First-principles data

- Al3Ga2P3As2 in Cm, #8, -3% biaxial strain in the (100) plane: PBE V/N 21 Å^3/atom
- demicheleite-(Br) (BiSBr) in Pnma, +1.2% uniaxial strain along [001]: PBE+D3(BJ) calculated minimum vertical band gap 1.972 eV; vs measured: BiSBr (Pnma): smallest direct gap 2.03 eV (film, photothermal deflection spectroscopy)
- Cu3Co3La2 in Pmmm, #47: LDA largest Co–ligand distance in the first coordination shell 2.950 Å
- Ga4AlP2Bi3 in R3m, #160: PET-OMat-S (machine-learned potential) elastic constant C44 23.14 GPa, ν (Hill average) 0.272, longitudinal wave velocity of the polycrystalline aggregate 3.606 km s⁻¹, v_t (polycrystal) 2.019 km s⁻¹, Θ_D (elastic) 219.4 K
- Cr3P in I-42m: PET-OMat-S (machine-learned potential) V/N 11 Å^3/atom
- brookite (titanium dioxide), -4.5% biaxial strain in the (001) plane: rigid-ion Morse (force field) V/N 10 Å^3/atom; vs measured: unstrained TiO2 (Pbca): volume 10.72 Å³/atom (diffraction)
- Ca4PSbO in I4mm, +1.6% biaxial strain in the (001) plane: PBEsol unit-cell edge length a 4.599 Å, c 15.72 Å, calculated density 3.287 g/cm^3, average distance from each atom to its closest neighbor 2.576 Å, shortest P nearest-neighbour distance 2.867 Å, largest P–ligand distance in the first coordination shell 3.289 Å
- CrPS4 in C2/m, -2.25% biaxial strain in the (001) plane: LDA V/N 18 Å^3/atom; vs measured: unstrained CrPS4 (C2): volume 20.16 Å³/atom (diffraction)